DFT results

C13H10BrN3O2 in P-1 by r2SCAN+rVV10 → electrons per atom (filled shells, C 2p) 2.7, band centre from the valence band top (filled shells, C 2p) -5.08 eV, electrons per atom (filled shells, H 1s) 0.7, band centre from the valence band top (filled shells, H 1s) -5.45 eV, electrons per atom (filled shells, O 2p) 4.5, band centre from the valence band top (filled shells, O 2p) -3.87 eV
Cu3AgS3 in R-3 by r²SCAN → volume 17.1 Å³ per atom
Th3Ge2 in P4/mbm by r²SCAN → permittivity at 633 nm (ε1) -4.6, permittivity at 633 nm (ε2) 26
Ir3Nb2Zr3 in P6_3/mcm by r²SCAN → states at the Fermi level per eV per atom of its element (Zr 4d) 0.76, states at the Fermi level per eV per atom of its element (Nb 4d) 0.98, states at the Fermi level per eV per atom of its element (Ir 5d) 0.31
BaReH9 in P63/mmc by r²SCAN → shear modulus 18.9 GPa, Young's modulus 47.8 GPa, Poisson ratio 0.27, density 4.88 g/cm³, hydrostatic bulk modulus 33.4 GPa, universal anisotropy index 0.20 [observed: density = 4.86 g/cm³, bulk modulus = 23.9 GPa (powder, X-ray diffraction in a diamond anvil cell to 33 GPa)]
Ca2Cu3GaGe4 in P-4m2 by r²SCAN → plasma frequency 4.74 eV, rms Fermi velocity 8.19 ×10⁵ m/s, resistivity times mean free path 18.7 ×10⁻¹⁶ Ω m², lowest plasma frequency 2.00 eV, highest plasma frequency 5.63 eV, resistivity times mean free path along best axis 13.5 ×10⁻¹⁶ Ω m²
Y3SiS2 in Immm by r²SCAN → electrons per atom (filled shells, Y 4d) 2.0, electrons per atom (filled shells, Si 3p) 3.2, band centre from the Fermi level (filled shells, Si 3p) -2.02 eV, electrons per atom (filled shells, S 3p) 4.7, band centre from the Fermi level (filled shells, S 3p) -5.02 eV
PmTmCl3 in C2/m by HSE (remark: 4f levels left out) → calculated least direct gap 1.27 eV
InIrRhZr in F-43m by r²SCAN → volume 17.1 Å³ per atom
GaPO3S in P1 by r²SCAN → bulk modulus 29 GPa
C16H24CaN6O10S4 in P-1 by r2SCAN+rVV10 → nearest neighbours (O–H) 0.97 Å, nearest neighbours (N–H) 1.01 Å, nearest neighbours (C–H) 1.08 Å, nearest neighbours (C–N) 1.29 Å, nearest neighbours (C–C) 1.39 Å, nearest neighbours (O–S) 1.46 Å
InBa in Cmcm by r²SCAN → electrons per atom (filled shells, Ba 5p) 5.9, band centre from the Fermi level (filled shells, Ba 5p) -14.38 eV, electrons per atom (filled shells, In 5s) 1.5, band centre from the Fermi level (filled shells, In 5s) -5.13 eV, electrons per atom (filled shells, In 5p) 2.7, band centre from the Fermi level (filled shells, In 5p) -1.49 eV
beta-Zn3As2O6 by r²SCAN → elastic constant (C11) 43.2 GPa, elastic constant (C12) 17.7 GPa, elastic constant (C13) 20.7 GPa, elastic constant (C22) 84.5 GPa, elastic constant (C23) 22.5 GPa, elastic constant (C33) 57.9 GPa
Ga2InAu8 in C2/m by r²SCAN → resistivity times mean free path along worst axis 16.0 ×10⁻¹⁶ Ω m²
OsAcNaO6 in P312 by r2SCAN shifted to the HSE06 gap → refractive index at long wavelengths 2.44, electronic permittivity 5.97, refractive index at 589 nm 2.80, birefringence at long wavelengths 0.073, birefringence at 589 nm 0.166, onset of direct absorption at 1 per μm 2.42 eV
Pb2CaO2Cl2 in C2/m by r2SCAN+rVV10 shifted to the HSE06 gap → refractive index at long wavelengths 2.03, electronic permittivity 4.14, refractive index at 589 nm 2.10, birefringence at long wavelengths 0.069, birefringence at 589 nm 0.074, Abbe number 21
TcAc2O6 in P2_1/c by r²SCAN → energy above hull 39 meV/atom, cohesive energy 6.16 eV/atom, density 7.53 g/cm³, formation energy with spin-orbit coupling -2.786 eV/atom
K2EuSiSe5 in P21/c by r2SCAN+rVV10 → formation energy -1.28 eV per atom
SnAl3Au4Ca2 in P-4m2 by r²SCAN → nearest neighbours (Au–Al) 2.48 Å, nearest neighbours (Au–Sn) 2.73 Å, nearest neighbours (Ca–Au) 3.32 Å
Al2Ca3Sb4 in C2/c by r2SCAN+rVV10 → mean Bader basin volume (Ca) 15.6 Å³, mean Bader basin volume (Al) 9.9 Å³, mean Bader basin volume (Sb) 49.4 Å³
In6ZrMg in P4/mmm by r²SCAN → states at the Fermi level 0.43 per eV per atom
CrScCu2O4 in P-3m1 by r2SCAN+U → shear modulus 55.7 GPa, Young's modulus 150 GPa, Poisson ratio 0.35, density 5.05 g/cm³, hydrostatic bulk modulus 153 GPa, universal anisotropy index 2.8
RhYGe in Pnma by r²SCAN → formation energy -1.05 eV per atom
Al4Pd2YBa in Amm2 by r²SCAN → interband ε2 (0.5 eV) 75, interband ε2 (0.75 eV) 37, interband ε2 (1 eV) 24, interband ε2 (1.25 eV) 24, interband ε2 (1.5 eV) 16, interband ε2 (2 eV) 17
RuFe3Sc2 in P6_3/mmc by r²SCAN → log moment slope with log volume 0.92, hydrostatic bulk modulus 136 GPa
Rb6HBr3Cl2 in C2/m by r2SCAN+rVV10 → mean electron effective mass 0.91 electron masses
HgFrF3 in Pm-3m by r2SCAN shifted to the HSE06 gap with spin–orbit coupling → refractive index at long wavelengths 1.73, electronic permittivity 2.98, refractive index at 589 nm 1.76, onset of direct absorption at 1 per μm 4.09 eV, calculated onset above band gap 1.84 eV, onset of direct absorption at 10 per μm 5.14 eV
IrTe2Cl in R3m by r2SCAN with spin–orbit coupling → valence spin splitting 0.00 meV, conduction spin splitting 210 meV
Sn4Ir6La in P-6m2, 193Ir Mössbauer spectrum by r²SCAN → mean isomer shift against Ir metal -1.37 mm/s
C9H20Br5N in I-4 by r2SCAN+rVV10 → calculated least direct gap 3.21 eV
Co3Fe4 in I4/mmm by r²SCAN → bulk modulus 198 GPa
InNi5Y12 in Immm by r²SCAN → unscreened plasma energy of free electrons 1.63 eV, least unscreened plasma energy over polarisations 1.56 eV, lowest plasmon 12.32 eV, plasmonic quality −ε1/ε2 at 633 nm 0.13, sunlight absorbed by an opaque piece 43 %, daylight through a 10 nm film 28 %